Calculated properties

A15 V3As (Pm-3n), under biaxial strain of +1.5% in the (110) plane, other dimensions fixed | PBE | energy relative to the unstrained cell: 7.941 meV/atom | mean in-plane stress, positive in tension: 6.272 GPa
CsCNS (Pnma) | PBEsol | volume: 25.6 Å³/atom; vs expt.: volume 26.31 Å³/atom (diffraction)